- cubic LuSnZn (F-43m, no. 216): DFT-LDA volume per atom 21.2 A^3/atom
- rhombohedral C2HfVW (R3m, no. 160): DFT (PBEsol) formation energy from the elements -0.47 eV atom⁻¹
- rhombohedral KS2Y (R-3m, no. 166): DFT (PBEsol) bulk modulus K 47 GPa
- antiperovskite BrK3O, lattice parameters set to K3AuO values: GLLB-SC computed electronic band gap 4.38 eV
- rhombohedral CdMgTe2 (R3m, no. 160): DFT (PBEsol) (remark: without LO-TO splitting) highest Γ-point phonon frequency 249 cm-1
- cubic CdPb3 (Pm-3m, no. 221): WC (remark: doubtful: it includes the strain energy of another functional's geometry) mixing energy relative to Pb and Cd in the Fm-3m structure 46.13 meV atom⁻¹
- rhombohedral AlCNb (R3m, no. 160): AM05 near-Fermi-level density of states (DOS, window half-width ≈ 0.2 eV) 0.203 states/eV per atom, average Fermi velocity 5.623 10⁵ m/s
- antiperovskite InLa3N (Pm-3m, no. 221): rev-vdW-DF2 volume per atom 27.3 A^3/atom; vs expt.: volume 26.96 Å³/atom (diffraction)
- tetragonal CuRuTi2 (P4/mmm, no. 123): r2SCAN meta-GGA (remark: without LO-TO splitting) highest Γ-point phonon frequency 327 cm-1
- cubic Ta3V (Fm-3m, no. 225): PET-OMAD-S (machine-learned potential) bulk modulus K 171 GPa
- 3R-CaSi2 (R-3m, no. 166): r2SCAN meta-GGA near-Fermi-level density of states (DOS, window half-width ≈ 0.2 eV) 0.189 states/eV per atom, average Fermi velocity 4.019 10⁵ m/s
- tetragonal Al2InP2Sb (I-4m2, no. 119): DFT (PBE) formation energy from the elements -0.32 eV atom⁻¹
- trigonal MgO3Zn2 (P3m1, no. 156), +1% [0001] uniaxial strain: DFT (PBEsol) average strain perpendicular to the loading direction -0.283 %
- BN (P-6m2), -3% biaxial strain in the (0001) plane: rev-vdW-DF2 volume per atom 8.3 A^3/atom; vs expt.: unstrained BN (F-43m): volume 5.91 Å³/atom (diffraction)
- tetragonal LaVO4 (I41/amd): PET-OMAD-S (machine-learned potential) volume per atom 15.5 A^3/atom; vs expt.: LaVO4 (P21/c): volume 13.90 Å³/atom (293 K, diffraction)
- MgCdZnTe3 (P3m1): DFT-LDA volume per atom 30.5 A^3/atom
- PbFCl-type CaClF, at p = 6 GPa: PET-OMAD-S+D3(BJ) (machine-learned potential) Tr(κ_L)/3 at room temperature 8.052 W/m-K, lattice contribution to the thermal conductivity normal to the c axis at room temperature 8.939 W/m-K, κ_L along the c axis at room temperature 6.277 W/m-K, average lattice thermal conductivity of the isotopically pure crystal at room temperature 8.296 W/m-K
- B1 BrNa, +2% (111) biaxial strain: PBEsol+D3(BJ) strain energy per atom 2.035 meV atom⁻¹, mean biaxial stress (tension positive) 0.715 GPa
- AuIn2 (Fm-3m), -2% biaxial strain in the (001) plane: DFT (PBEsol) electron-phonon resistivity at 300 K 7.2 μΩ·cm; vs expt.: unstrained AuIn2 (Fm-3m): resistivity 6.3 μΩ cm (273 K)
- rock-salt RbCl (Fm-3m): DFT (PBEsol) volume per atom 35.0 A^3/atom; vs expt.: volume 35.60 Å³/atom (diffraction)
- rhombohedral Ir3S2Sn2 (R-3m, no. 166): DFT (PBEsol) lowest zone-center optical phonon frequency (negative if imaginary) -35.00 cm-1
- tetragonal C2TiV (P4/mmm, no. 123): MACE-MPA-0 (machine-learned potential) shear modulus (VRH average) 195.4 GPa, Hill Young's modulus E_H 485.5 GPa, elastic constant C11 570.5 GPa, elastic constant C12 240.0 GPa, elastic constant C13 133.8 GPa, elastic constant C33 671.9 GPa
- tetragonal As2CaRu2 (I4/mmm, no. 139): DFT (PBEsol) (remark: without LO-TO splitting) highest Γ-point phonon frequency 284 cm-1
- hexagonal CaCuP (P63/mmc, no. 194): PW91 (remark: doubtful: it includes the strain energy of another functional's geometry) formation energy from the elements -0.90 eV atom⁻¹